Simulation summary

Li2TiF6 (space group P42/mnm), at 9 GPa / PBEsol / lattice parameter along the a axis 4.457 Å / unit-cell parameter c 8.546 Å / density 3.438 g cm⁻³ / mean nearest-neighbour (NN) spacing 1.866 Å / shortest F–X distance (X in the first shell) 1.854 Å / longest F bond length in the first coordination shell 1.961 Å; vs expt.: Li2TiF6 (P42/mnm) at ambient pressure: a = 4.63, c = 8.935 Å (diffraction)
Br₂Pb₃Te₂ (space group C2/m, no. 12), +1.5% biaxial strain parallel to (001) / HSE06 / strong-absorption edge at α = 10 × 10⁴ cm⁻¹ 2.179 eV / R at 589 nm 37.23 % / refractive index at 589 nm 4.106 / extinction coefficient k at 589 nm 0.300 / refractive index at 193 nm 0.856 / extinction coefficient k at 193 nm 1.287